First-principles data

Task: estimate the DFT-PBEsol result for NbNi (Cmcm).
Answer: atomic volume 14.0 A^3/atom

Q: What does DFT (r2SCAN) give for HfO3Sn (R3m) (-3% biaxial strain in the (0001) plane)?
A: The εs is 22.1.

Task: estimate the PET-OMat-S+D3(BJ) (machine-learned potential) result for ordered Sb2Te2.75S0.25 (Pm).
Answer: modulus of rigidity (Hill average) 10.13 GPa, VRH-averaged elastic modulus E 27.02 GPa, largest normal-mode wavenumber at the simulation cell's Brillouin-zone center 249.1 cm^-1, excess enthalpy over a mechanical mixture of Pnma Sb2S3 and Pnma Sb2Te3 8.039 meV/atom and VRH Poisson's ratio 0.334

Task: estimate the MACE-MPA-0 (machine-learned potential) result for BeS4Zn3 (I-42m).
Answer: C44 54.77 GPa, largest normal-mode wavenumber at the simulation cell's Brillouin-zone center 474.9 cm^-1, VRH Poisson's ratio 0.284, vL (polycrystal) 5.880 km s⁻¹, transverse sound velocity vt of the polycrystalline aggregate 3.227 km s⁻¹ and θD from the mean sound velocity 404.1 K

Q: What does rVV10 give for As4Se5 (P21/m)?
A: The modulus of rigidity (Hill average) is 8.76 GPa, the VRH-averaged elastic modulus E is 22.76 GPa and the VRH Poisson's ratio is 0.299.

Task: estimate the DFT (r2SCAN) result for Ba2H6Zn (P-3m1) (-1.2% biaxial strain in the (0001) plane) (remark: without LO-TO splitting).
Answer: highest Γ-point phonon frequency 1244 cm^-1

Q: What does B1WC give for ordered Mg0.5Cd0.5GeP1.5As0.5 (P1) (+4.5% uniaxial strain along [010])?
A: The calculated bandgap is 1.69 eV.

Task: estimate the LDA (VWN) result for rock-salt columbium carbide.
Answer: calculated bandgap 0.00 eV
In experiments on it, the band gap is 0 eV (NaCl type, a metal, no gap).

Q: What does DFT (r2SCAN) give for α-tungsten diphosphide (+3% biaxial strain in the (100) plane, other dimensions held)?
A: The DOS within ~0.2 eV of EF is 0.295 states/eV per atom, the energy relative to the unstrained structure is 35.87 meV/atom and the mean biaxial stress (tension positive) is 12.12 GPa.

Q: What does DFT (r2SCAN) give for Au2GeTe4Zn (I-4) (on the lattice of Ag2ZnGeTe4)?
A: The lowest zone-centre optic mode frequency (negative when imaginary) is 18.25 cm^-1.

Task: estimate the r2SCAN+rVV10 result for YNiHgGe2 (I-4m2) (+2.25% biaxial strain in the (001) plane).
Answer: atomic volume 18.7 A^3/atom

Task: estimate the optB86b-vdW result for ScZr2 (I4/mmm).
Answer: atomic volume 22.8 A^3/atom

Task: estimate the BLYP result for Cu2RbS4V (Ama2) (+2.25% shear strain between [100] and [010]).
Answer: calculated bandgap 1.14 eV
When unstrained Cu2RbS4V (Ama2) is measured, the band gap is 1.45 eV (optical measurement).

Task: estimate the B1WC result for ordered CaS0.8Se0.2 (C2/m).
Answer: calculated direct gap Eg,dir 3.716 eV

Q: What does DFT (r2SCAN) give for CaHN (Pnma)?
A: The crystallographic density Dx is 2.699 g/cm3, the average nearest-neighbour interatomic distance is 1.480 Å, the a-axis lattice constant is 6.997 Å, the b lattice parameter is 3.674 Å, the unit-cell edge length c is 5.274 Å and the mean bond length between the Ca site and its 8 nearest neighbours is 2.480 Å.

Q: What does hybrid DFT (HSE06) give for BaZrN2 (P4/nmm) (at 8 GPa)?
A: The calculated direct gap Eg,dir is 1.972 eV.
When BaZrN2 (P4/nmm) at ambient pressure is measured, the smallest direct gap is 1.99 eV (298 K, diffuse reflectance).

Task: estimate the DFT (LDA) result for MgSr5 (P4/mmm).
Answer: DOS within ~0.2 eV of EF 1.356 states/eV per atom

Q: What does PBEsol+SOC give for Ag3Pt (Pm-3m)?
A: The atomic volume is 16.1 A^3/atom.

Q: What does DFT-PBEsol give for Ag5Ir (Cmmm) (remark: without LO-TO splitting)?
A: The highest Γ-point phonon frequency is 191 cm^-1.

Task: estimate the DFT-PBEsol result for NbPd2 (I4/mmm).
Answer: atomic volume 15.6 A^3/atom

Q: What does DFT (r2SCAN) give for BaYZn4 (Immm)?
A: The DOS within ~0.2 eV of EF is 0.694 states/eV per atom.

Q: What does DFT-PBEsol give for Au2NbV (P4/mmm)?
A: The atomic volume is 15.9 A^3/atom.

Q: What does SevenNet-0 (machine-learned potential) give for InAl3P2Sb2 (Cm) (remark: without LO-TO splitting)?
A: The highest Γ-point phonon frequency is 367 cm^-1.

Q: What does SevenNet-l3i5+D3(BJ) (machine-learned potential) give for CaI4K2 (C2/m) (remark: doubtful: it relaxed to a cell whose proportions differ from the given one's by over 8%)?
A: The atomic volume is 40.1 A^3/atom.